Calculated properties

Crystal & Symmetry & Functional & Result & lab value \\
\hline
Li3CoMn2O6 & C2 & r²SCAN+U & density 4.44 g/cm³; energy above competing phases 26 meV/atom & - \\
Ba2GeSe & C2/m & r²SCAN & net magnetic moment 0.00 μB/atom & - \\
MgHg$_{12}$Cd$_{11}$O$_{24}$ & C2/m, no. 12 & r²SCANh & density 8.80 g/cm³; energy above competing phases 3 meV/atom & - \\
chalcopyrite zinc germanium arsenide & I$\bar{4}$2d, no. 122 & r²SCAN & volume 22.5 Å³/atom & volume 22.40 Å³/atom (diffraction) \\
HfW2O8 & P213 & HSE & calculated band gap 5.46 eV & - \\
GaSnO$_{2}$(01$\bar{1}$2) surface & R$\bar{3}$m, no. 166 & r²SCAN & work function 4.07 eV & - \\
Ba24Sn7O36(CO4) & I-4m2 & HSE & volume 18.2 Å³/atom & - \\
PbMg$_{7}$Sc$_{16}$O$_{32}$(111) surface & P$\bar{4}$3m, no. 215 & r²SCAN & surface energy 1.66 J/m2 & - \\